First-principles data

formula, symmetry, system, functional, remark, result, expt.
CdI2-type MgI2, P-3m1, +2.4% biaxial strain in the (0001) plane, vdW-DF2, without LO-TO splitting, highest-frequency Γ mode without LO–TO splitting 243 1/cm, -
VIn2CS, #187, -, BLYP, -, net magnetic moment μ 0.19 μB per atom, -
AlGa5As5P, #156, -, DFT (PBEsol), without LO-TO splitting, highest-frequency Γ mode without LO–TO splitting 374 1/cm, -
lanthanum orthotantalate, #4, -, MS2, doubtful: it includes the strain energy of another functional's geometry, formation energy per atom -3.29 eV/atom, -
CuAu-ordered GaInP2, #115, -, PBEsol0, -, theoretical E_g (direct) 2.320 eV, "Ga0.5In0.5P (alloy, F-43m): band gap = 1.9 eV (298 K, direct, random alloy (disordered Ga/In))"
ZnHg2Te3, #44, "uniaxial [010] strain of +3%, laterally clamped", Stillinger-Weber (force field), -, E_strain 5.983 meV/atom; stress along the uniaxial loading direction (positive for tension) 2.012 GPa, -
AlBAs2, #160, -, DFT (r2SCAN), -, lowest zone-centre optic mode frequency (negative when imaginary) 96.26 1/cm, -
CrSe2, P-3m1, -, DFT (r2SCAN), -, net magnetic moment μ 0.77 μB per atom, -
ZrHfN2, #187, -, DFT (PBEsol), -, theoretical band gap E_g 0.00 eV, -
InScN2, #166, uniaxial strain ∥ [0001]: -1.5%, DFT (PBE), -, atomic volume 12.1 Å³ per atom, -
GeSSe, #156, -, DFT (LDA), -, formation energy per atom -0.24 eV/atom, -
Mg2TiSiO6, R-3, R-3 order with 100% unlike pairs, rigid-ion Morse (force field), -, bulk modulus 181 GPa, -
HgCs2F4, #139, +1.5% (001) biaxial strain, MACE-MPA-0+D3(BJ) (machine-learned potential), -, E_strain 1.681 meV/atom; direction-averaged in-plane stress σ_ip (positive for tension) 0.770 GPa, -
CoFe3B4, #6, uniaxial strain ∥ [010]: -1.2%, DFT (PBEsol), -, atomic volume 7.7 Å³ per atom, -
CoFeMn2, #123, "uniaxial [001] strain of +2%, laterally clamped", SCAN, -, theoretical band gap E_g 0.00 eV, -
CrMoWN3, #155, -, SevenNet-l3i5 (machine-learned potential), -, atomic volume 9.7 Å³ per atom, -
SnWO5, Cc, at 6 GPa, DFT (PBEsol), doubtful, electron effective mass 1.27 m_e, -
GaAlAs2, #123, -, WC, -, "near-Fermi-level density of states (DOS, window half-width ≈ 0.2 eV) 0.500 states/eV per atom; ⟨v_F⟩ 7.024 10⁵ m/s", -
Zr2Se3S, -, "two-dimensional structure, +1.5% equibiaxial in-plane strain", DFT (PBE), -, ionisation energy 5.79 eV, -
ZnCdCs2O3, #7, -, SevenNet-l3i5+D3(BJ) (machine-learned potential), -, atomic volume 19.2 Å³ per atom, -
BeAu, #166, -, DFT (PBEsol), -, bulk modulus 152 GPa, -
WMo3Se8, #25, -0.75% (010) biaxial strain, PBE0, -, theoretical band gap E_g 1.97 eV, -
PbNbCSn, #156, -, DFT (PBE), -, atomic volume 22.2 Å³ per atom, -
HgPt2Te3, #164, -, MACE-MPA-0 (machine-learned potential), without LO-TO splitting, highest-frequency Γ mode without LO–TO splitting 179 1/cm, -
hP12-tungsten diboride, #194, -1.6% (10-10) biaxial strain, DFT (r2SCAN), -, c-axis length 13.75 angstrom; ρ_calc 12.72 g/cm^3; average nearest-neighbor distance 1.921 angstrom; minimum first-shell distance around W 2.194 angstrom; distance from tungsten to the furthest atom in its first coordination sphere 2.358 angstrom; out-of-plane strain normal to (10-10) 0.874 %, "unstrained WB2 (P63/mmc): a = 2.983, c = 13.879 Å (X-ray diffraction); unstrained WB2 (hexagonal): density = 12.75 g/cm³"
SnSi9, #119, -, PET-OMAD-S (machine-learned potential), -, elastic constant C44 49.99 GPa, -
Ge3C, #11, -, DFT (PBEsol), -, "near-Fermi-level density of states (DOS, window half-width ≈ 0.2 eV) 0.182 states/eV per atom", -
La2FeScO6, P4/mmm, -, MACE-MPA-0 (machine-learned potential), -, atomic volume 12.8 Å³ per atom, -
AlGaNP, #25, -, MACE-MPA-0 (machine-learned potential), -, G_H 44.62 GPa; polycrystalline Young's modulus (Hill) 116.6 GPa, -
Cu3S4, #227, -, SCAN, doubtful: it includes the strain energy of another functional's geometry, formation energy per atom -0.10 eV/atom, -
LuScO3, #156, -, SevenNet-0 (machine-learned potential), -, lowest zone-centre optic mode frequency (negative when imaginary) 133.6 1/cm, -
cubic inverse perovskite Ca3GeO, -, -, MACE-MPA-0 (machine-learned potential), -, atomic volume 21.9 Å³ per atom, volume = 21.14 Å³/atom (diffraction)